Calculated properties

Task: estimate the DFT (LDA) result for a two-dimensional (2D) nanosheet of ordered Hf0.5Zr0.5S2 (+2% in-plane biaxial strain).
Answer: ionization potential 6.62 eV

Task: estimate the MS2 result for Tl2SbBi [#115].
Answer: D(E) averaged from about 0.2 eV below to about 0.2 eV above EF 0.154 states/eV per atom and ⟨vF⟩ 5.673 10⁵ m/s

Task: estimate the DFT (LDA) result for ordered MoSe1.5Te0.5 [#164] (ordered, space group P-3m1, 6% unlike pairs) (remark: doubtful: it includes the strain energy of another functional's geometry).
Answer: ΔEf -0.59 eV/atom

Task: estimate the DFT-PBEsol result for a two-dimensional (2D) nanosheet of FeS.
Answer: lowest q = 0 optical phonon frequency ν_opt (minus sign if imaginary) 254.6 cm-1

Q: What does DFT (r2SCAN) give for PbZnTe2 [#166] (P = 2 GPa)?
A: The D(E) averaged from about 0.2 eV below to about 0.2 eV above EF is 0.127 states/eV per atom.

Task: estimate the DFT-PBE result for ordered Mg0.5Zn0.5SnO3 [#146].
Answer: electron band mass 0.23 m0

In experiments on MoN (P63mc) at ambient pressure, the volume is 10.01 Å³/atom (diffraction).
Q: What does DFT-PBE give for δ2-MoN (P = 2.5 GPa)?
A: The volume is 10.0 Å3/atom.

Q: What does revPBE give for AuFeSe2 [#160]?
A: The ΔEf is 0.02 eV/atom.

Q: What does DFT-PBEsol give for NiZn [#123] (lattice fixed to that of PdZn)?
A: The nearest-neighbor distance averaged over all atoms is 2.631 angstrom and the mean bond length between the Ni site and its 12 nearest neighbours is 2.705 angstrom.

Q: What does PBE+U give for NiZnSn2O6 [#146]?
A: The volume is 11.7 Å3/atom.

Task: estimate the DFT-PBE result for HfSi5N8 [Pm].
Answer: ρ_calc 4.389 g/cm³, nearest-neighbor distance averaged over all atoms 1.761 angstrom, lattice parameter along the a axis 7.831 angstrom, length of lattice vector b 3.005 angstrom, c-axis length 7.873 angstrom and conventional unit-cell parameter β 118.4 degrees

As measured, WO3 (P21/c) has a band gap of 2.7 eV (indirect).
Task: estimate the HSE06@PBE result for WO3 [#113].
Answer: computed band gap 2.89 eV